Computed values

According to MACE-MPA-0 (machine-learned potential), PbSc$_4$Te$_3$ (Pm$\bar{3}$m) has a polycrystalline longitudinal elastic wave velocity v$_l$ of 4.076 km/s, an isotropic aggregate V$_S$ of 2.324 km/s and a θ$_D$^el of 260.1 K.
According to PBEsol, SnNiCo$_2$ (P4/mmm) (remark: doubtful: it relaxed to a cell whose proportions differ from the given one's by over 8%) has a polycrystalline longitudinal elastic wave velocity v$_l$ of 5.582 km/s, an isotropic aggregate V$_S$ of 2.919 km/s and a θ$_D$^el of 419.9 K.
According to MACE-MPA-0 (machine-learned potential), Ag (Fm-3m) has a polycrystalline longitudinal elastic wave velocity v$_l$ of 3.437 km/s, an isotropic aggregate V$_S$ of 1.624 km/s and a θ$_D$^el of 207.6 K. When Ag (Fm-3m) is measured, the longitudinal speed of sound is 3.65 km/s (polycrystal, 295 K), the transverse speed of sound is 1.61 km/s (polycrystal, 295 K) and the Debye temperature is 226 K.
At the optB88-vdW level, AlRhNbLi (F$\bar{4}$3m) shows a polycrystalline longitudinal elastic wave velocity v$_l$ of 6.292 km/s, an isotropic aggregate V$_S$ of 3.505 km/s and a θ$_D$^el of 475.5 K.
According to MACE-MPA-0 (machine-learned potential), ZnSr$_3$O$_4$ (Pm$\bar{3}$m) has a polycrystalline longitudinal elastic wave velocity v$_l$ of 5.870 km/s, an isotropic aggregate V$_S$ of 3.492 km/s and a θ$_D$^el of 456.5 K.
At the PET-OMat-S (machine-learned potential) level, TlCaNaGe (F$\bar{4}$3m) shows a polycrystalline longitudinal elastic wave velocity v$_l$ of 3.039 km/s, an isotropic aggregate V$_S$ of 1.645 km/s and a θ$_D$^el of 184.5 K.
At the PBEsol level, SnMnAgSe$_4$ (Imma) shows a polycrystalline longitudinal elastic wave velocity v$_l$ of 3.746 km/s, an isotropic aggregate V$_S$ of 1.834 km/s and a θ$_D$^el of 216.0 K.
At the MACE-MPA-0 (machine-learned potential) level, Co$_2$Si (Fm$\bar{3}$m) shows a polycrystalline longitudinal elastic wave velocity v$_l$ of 6.438 km/s, an isotropic aggregate V$_S$ of 2.990 km/s and a θ$_D$^el of 433.9 K.
At the PBEsol level, Mg2GdCu (I4/mmm) shows a polycrystalline longitudinal elastic wave velocity v$_l$ of 3.644 km/s, an isotropic aggregate V$_S$ of 1.736 km/s and a θ$_D$^el of 213.9 K.
According to PET-OMat-S (machine-learned potential), In$_4$Fe (Im$\bar{3}$m) has a polycrystalline longitudinal elastic wave velocity v$_l$ of 3.858 km/s, an isotropic aggregate V$_S$ of 2.090 km/s and a θ$_D$^el of 242.9 K.
At the PET-OMat-S (machine-learned potential) level, Sc$_4$As$_3$N (Pm$\bar{3}$m) shows a polycrystalline longitudinal elastic wave velocity v$_l$ of 6.013 km/s, an isotropic aggregate V$_S$ of 3.564 km/s and a θ$_D$^el of 443.4 K.
According to MACE-MPA-0 (machine-learned potential), Zn$_3$CuBa (Pm$\bar{3}$m) (fixed BaPtZn$_3$ cell) has a polycrystalline longitudinal elastic wave velocity v$_l$ of 3.204 km/s, an isotropic aggregate V$_S$ of 1.834 km/s and a θ$_D$^el of 209.1 K.